First-principles data

1. PtRh₃V₂ in Cmmm, No. 65: DFT-PBEsol N(E) within ~0.2 eV of E_F 0.973 states/eV per atom
2. AlGeNO₂ in Imma, No. 74: SevenNet-l3i5+D3(BJ) (machine-learned potential) heat of formation -1.33 eV/atom
3. silicon(IV) oxide in I4₁/amd, No. 141, uniaxial [100] strain of +0.5%: MACE-MPA-0 (machine-learned potential) E_strained − E_unstrained 0.182 meV atom⁻¹, uniaxial stress σ (positive in tension) 0.575 GPa
4. CdZnMg₄O₆ in C2, No. 5: GLLB-SC calculated energy gap 4.05 eV
5. MnCaBaO₄ in I4mm, No. 107: DFT-PBEsol volume 12.9 Å³ per atom
6. Ba₄SrPbN₂Bi₂ in Cmmm, No. 65: DFT-HSE06 heat of formation -0.66 eV/atom
7. Ni₅MgBaP₂ in P4/mmm, No. 123: DFT-PBEsol N(E) within ~0.2 eV of E_F 0.654 states/eV per atom
8. C₁₆H₄I₄N₄ in P-1, No. 2: r2SCAN+D3(BJ)-ATM (remark: doubtful) m_h* (harmonic average over directions) 0.994 m_e
9. Fe₆O in P-31m, No. 162: DFT-PBEsol (remark: doubtful: the cell is unstable against strain in DFT) elastic stiffness constant C11 193.9 GPa, elastic stiffness constant C12 192.5 GPa, elastic stiffness constant C13 67.13 GPa, elastic stiffness constant C33 180.2 GPa, elastic stiffness constant C44 1.36 GPa
10. Zn₈S₅Se₂Te in P3m1, No. 156: TASK photon energy at which the absorption coefficient reaches 10 μm⁻¹ 4.340 eV, optical reflectance for 589 nm light 16.11 %, real part of the complex refractive index at 589 nm 2.341, extinction coefficient at 589 nm 0.006, real part of the complex refractive index at 193 nm 2.953, extinction coefficient at 193 nm 1.373
11. Ag2BiPO6 in C2/m: DFT-PBEsol volume 13.8 Å³ per atom
12. HfSnK₂Se₄ in Imma, No. 74: PET-OMat-S (machine-learned potential) heat of formation -1.10 eV/atom
13. C3H5NO2 in P-1: OFR2 (remark: doubtful: it includes the strain energy of another functional's geometry) heat of formation -0.46 eV/atom
14. AlBa₆SbP in P-6, No. 174: PET-OMat-S (machine-learned potential) Hill-averaged shear modulus G_H 10.47 GPa, aggregate Young's modulus Y (VRH) 27.09 GPa, elastic stiffness constant C11 35.49 GPa, elastic stiffness constant C12 22.27 GPa, elastic stiffness constant C13 12.60 GPa, elastic stiffness constant C33 33.25 GPa
15. CoTeI in P2₁/m, No. 11: r2SCAN+rVV10 volume 26.1 Å³ per atom
16. Hg₂PbSeTe₂ in I4/mmm, No. 139: MACE-MPA-0 (machine-learned potential) Hill-averaged shear modulus G_H 10.91 GPa, aggregate Young's modulus Y (VRH) 29.29 GPa, elastic stiffness constant C11 63.83 GPa, elastic stiffness constant C12 39.03 GPa, elastic stiffness constant C13 21.45 GPa, elastic stiffness constant C33 27.54 GPa
17. UFeGa5 in P4/mmm: PBEsol+SOC magnetic moment per atom 0.00 μ_B/atom
18. TiCsI₃ in P6₃/mmc, No. 194, -1% isotropic strain within the (10-10) plane: DFT (LDA) N(E) within ~0.2 eV of E_F 0.721 states/eV per atom, DOS spin polarization near E_F 80.72 %, highest spin moment of any atom 1.134 μ_B
19. GaAgLa₂ in Fm-3m, No. 225: DFT-r2SCAN volume 27.6 Å³ per atom
20. Cd₂Mg₅Ba in Immm, No. 71: vdW-DF-C09 calculated energy gap 0.00 eV
21. HgSnS₂ in P3m1, No. 156: SCAN volume 27.8 Å³ per atom
22. MnPtIr₂ in Pmmm, No. 47: MACE-MPA-0 (machine-learned potential) volume 14.3 Å³ per atom
23. Al₉Mn₃Y in C2/m, No. 12: SevenNet-0 (machine-learned potential) Hill-averaged shear modulus G_H 30.21 GPa, aggregate Young's modulus Y (VRH) 81.37 GPa, Poisson's ratio (Hill) 0.346, polycrystalline longitudinal sound velocity 5.605 km/s, transverse sound velocity v_t of the polycrystalline aggregate 2.716 km/s, Debye temperature derived from elastic moduli 364.6 K
24. Au₃Li₃Mn₂ in Pmmm, No. 47: DFT-r2SCAN (remark: not the ground state) N(E) within ~0.2 eV of E_F 0.405 states/eV per atom, DOS spin polarization near E_F -36.78 %, highest spin moment of any atom 4.295 μ_B
25. Ag₂Ir₂Ca₃SrN₂ in Fmmm, No. 69: SevenNet-0 (machine-learned potential) Hill-averaged shear modulus G_H 22.53 GPa, aggregate Young's modulus Y (VRH) 59.90 GPa, Poisson's ratio (Hill) 0.329, polycrystalline longitudinal sound velocity 3.662 km/s, transverse sound velocity v_t of the polycrystalline aggregate 1.848 km/s, Debye temperature derived from elastic moduli 223.4 K
26. In₄NPBi₂ in P3m1, No. 156: AM05 (remark: doubtful: it includes the strain energy of another functional's geometry) heat of formation 0.18 eV/atom
27. CuPdCoFe₃ in P3m1, No. 156: DFT-PBEsol calculated density 9.290 g/cm³, mean nearest-neighbour distance 2.393 Å, unit cell dimension a 4.033 Å, unit-cell parameter c 5.032 Å, average Cu-site bond length (11 nearest neighbors) 2.562 Å
28. Al₃Zn₂AuY₃ in P-62m, No. 189: MS-B86bl N(E) within ~0.2 eV of E_F 0.457 states/eV per atom
29. CoAg₂SiTe₄ in I-4, No. 82: PBEsol+SOC (remark: not the ground state) magnetic moment per atom 0.36 μ_B/atom
30. orthorhombic rhodium monogermanide: DFT-PBEsol heat of formation -0.59 eV/atom [observed: formation enthalpy -113.8 kJ/mol (direct synthesis calorimetry)]
31. Zr₃Cd₂O₈ in C2/m, No. 12: DFT-HSE06 shortest O nearest-neighbour distance 2.048 Å, maximum first-shell O–neighbour separation r_max 2.384 Å
32. CuFeY₄Eu₂ in Pmc2₁, No. 26: PBE+U unit cell dimension a 9.863 Å, unit-cell edge length b 6.502 Å, unit-cell parameter c 7.217 Å